Computed values

[optB88-vdW] WTaSe3Te in P3m1 (remark: doubtful): N(E) within ~0.4 eV of E_F = 0.417 states/eV per atom
[r2SCAN meta-GGA] tungsten monophosphide (WP) in P-6m2, neutral P self-interstitial, 36-site supercell: N(E) within ~0.4 eV of E_F = 0.381 states/eV per atom
[DFT-LDA] FeNi3S4, sheet: N(E) within ~0.4 eV of E_F = 0.976 states/eV per atom, spin polarization around the Fermi energy = 15.64 %, maximum spin magnetic moment on a single atom = 1.316 μ_B
[r²SCAN+D3(BJ)] La3Al11 in C2/m, neutral missing La atom (site 2 of 2), 28-site supercell: N(E) within ~0.4 eV of E_F = 0.342 states/eV per atom
[DFT-LDA] V2CN in P4/mmm, B atom occupying a C lattice site, on 1 of 8 sublattice sites: N(E) within ~0.4 eV of E_F = 0.662 states/eV per atom
[rSCAN] monoclinic tungsten diphosphide, neutral missing W atom, 36-site supercell: N(E) within ~0.4 eV of E_F = 0.283 states/eV per atom
[LAK] ordered Ta0.5Nb0.5As0.25P0.75 in Pmm2, Si atom occupying a P lattice site (next to 6 Nb), x_Si = 8.33%: N(E) within ~0.4 eV of E_F = 0.214 states/eV per atom
[DFT (PBEsol)] Pt3Rh5 in I4/mmm: N(E) within ~0.4 eV of E_F = 1.515 states/eV per atom
[DFT-LDA] HfTi5N6 in P2/m, Pb atom occupying a Ti lattice site (site 3 of 3), x_Pb = 10%: N(E) within ~0.4 eV of E_F = 0.389 states/eV per atom
[DFT-LDA] Hf4C3N in Pm-3m, neutral O interstitial, 32-atom cell: N(E) within ~0.4 eV of E_F = 0.178 states/eV per atom
[PBE+D3(BJ)] hexagonal close-packed aluminium: N(E) within ~0.4 eV of E_F = 0.401 states/eV per atom
[vdW-DF-cx] FeCu in P4/mmm: N(E) within ~0.4 eV of E_F = 0.847 states/eV per atom, spin polarization around the Fermi energy = -54.02 %, maximum spin magnetic moment on a single atom = 2.492 μ_B; vs experiment: Fe0.5Cu0.5 (alloy, Fm-3m): ordered moment = 2.35 μB (for Fe, low-temperature saturation magnetization)